Simulation summary

PdAu [R-3m], 4/4 superlattice
functional: r2SCAN-L
volume per atom: 16.8 Å^3/atom

NbRuO$_4$ [Cmmm], 1/1 superlattice
functional: GGA-PBEsol
volume per atom: 11.0 Å^3/atom

Hf$_2$ZrGeN$_4$O$_2$ [P4mm], 1/1 superlattice
functional: r²SCAN
volume per atom: 16.3 Å^3/atom

Ta$_3$Ru [Cmcm]
functional: r²SCAN
volume per atom: 16.7 Å^3/atom

LaCN$_2$Cl [P2$_1$/m]
functional: r²SCAN
volume per atom: 16.0 Å^3/atom
experiment: volume 15.92 Å³/atom (diffraction)

K4Sn2Ge2As2SbP [Pm], 2 + 2 superlattice
functional: r²SCAN
volume per atom: 30.2 Å^3/atom

BaAu$_2$Ga$_2$ [P4/nmm]
functional: GGA-PBEsol
volume per atom: 22.1 Å^3/atom

NbZnCd$_2$ [P4/mmm]
functional: GGA-PBEsol
volume per atom: 17.5 Å^3/atom

HfNiGe [P-6m2]
functional: PET-OMat-S (machine-learned potential)
volume per atom: 15.5 Å^3/atom

MnVRh2 [P4/mmm], 3 + 3 superlattice
functional: GGA-PBEsol
remark: not the ground state
volume per atom: 13.1 Å^3/atom

In4SeS [R-3m], 2 + 2 superlattice
functional: r²SCAN
volume per atom: 26.4 Å^3/atom

CdHgZn$_4$Se$_2$Te$_4$ [C222], 1/1 superlattice
functional: HISS
volume per atom: 25.6 Å^3/atom

NbPtGe [Pnma]
functional: GGA-PBEsol
volume per atom: 15.7 Å^3/atom

AlSiP [P3m1]
functional: PET-MAD-S 1.6 (machine-learned potential)
volume per atom: 20.5 Å^3/atom

AgIn$_3$SbAsSe$_2$ [Pm], 2/2 superlattice
functional: PET-OMAD-S (machine-learned potential)
volume per atom: 29.3 Å^3/atom

Al$_2$NbVO$_8$ [F-43m], 1/1 superlattice
functional: HSE
volume per atom: 11.5 Å^3/atom

Sr$_2$CeZrN$_4$ [P2/m], 1/1 superlattice
functional: GGA-PBEsol
volume per atom: 15.5 Å^3/atom

Mg2Pt2AlGa [P-3m1], 2 + 2 superlattice
functional: revTPSS
volume per atom: 15.9 Å^3/atom

TiTaBi [P4/nmm]
functional: SevenNet-0 (machine-learned potential)
volume per atom: 20.0 Å^3/atom

ZrTaC$_2$ [R-3m], 1/1 superlattice
functional: r²SCAN
volume per atom: 12.0 Å^3/atom

Sc$_3$CuPt [P2/m], 1/1 superlattice
functional: HSE
volume per atom: 20.3 Å^3/atom

Zr4NiCo [I422]
functional: MACE-MPA-0 (machine-learned potential)
volume per atom: 18.6 Å^3/atom

Zn2Cd2SSeTe2 [C2], 1 + 1 superlattice
functional: r²SCAN
volume per atom: 27.6 Å^3/atom

Fe$_2$Ni$_5$Pd$_5$ [Pmmm], 1/1 superlattice
functional: GGA-PBEsol
volume per atom: 12.4 Å^3/atom

Hf2Zr2CuZnGa2 [R3m], 4 + 4 superlattice
functional: SevenNet-0 (machine-learned potential)
volume per atom: 18.1 Å^3/atom

B8 aluminum arsenide
functional: GFN1-xTB (tight binding)
remark: doubtful: it relaxed to a cell whose proportions differ from the given one's by over 8%
volume per atom: 16.7 Å^3/atom
experiment: AlAs (F-43m): volume 22.67 Å³/atom (diffraction)

Sc$_4$Cu$_2$ZnAl [R-3m]
functional: HISS
volume per atom: 18.4 Å^3/atom

TaNb$_3$Co$_2$Ni$_2$ [Cm], 2/2 superlattice
functional: r²SCAN
volume per atom: 14.2 Å^3/atom

Zr$_2$CuRh [Cmmm], 2/2 superlattice
functional: MACE-MPA-0 (machine-learned potential)
volume per atom: 17.7 Å^3/atom

WRu$_2$In [Fm-3m]
functional: PET-OMat-S (machine-learned potential)
volume per atom: 15.8 Å^3/atom

VPt [P4/mmm]
functional: optB86b-vdW
volume per atom: 14.0 Å^3/atom
experiment: volume 14.08 Å³/atom (diffraction)

SrPt$_3$C [P4mm]
functional: GGA-PBEsol
volume per atom: 15.8 Å^3/atom